Simulation summary

Formula, Space group, measured, Theory, Bulk modulus [GPa]
SrGeO3, Pm-3m, bulk modulus = 194 GPa (powder X-ray diffraction in a diamond anvil cell), r²SCAN, 193
ScZr2Sn, "Cmcm, no. 63", -, r²SCAN, 82
C14 Laves phase TmTc2, -, -, r²SCAN, 185
MnCr2WO8, "Cmmm, no. 65", -, r²SCAN+U, 230
BaZnGe, P-6m2, -, r²SCAN, 45
YPt3Si, "P4mm, no. 99", -, r²SCAN, 175
BaSr5, "P-62m, no. 189", -, r²SCAN, 11
Ca3Ga3Al, "C2/m, no. 12", -, r²SCAN, 47
Mg2TiPd3, "P4/mmm, no. 123", -, r²SCAN, 102
Sc2Pd4GaSn, "R-3m, no. 166", -, r²SCAN, 138
CuMg30FeO32, "P4/mmm, no. 123", -, r²SCAN+U, 167
Y8NiAg2, "C2/m, no. 12", -, r²SCAN, 53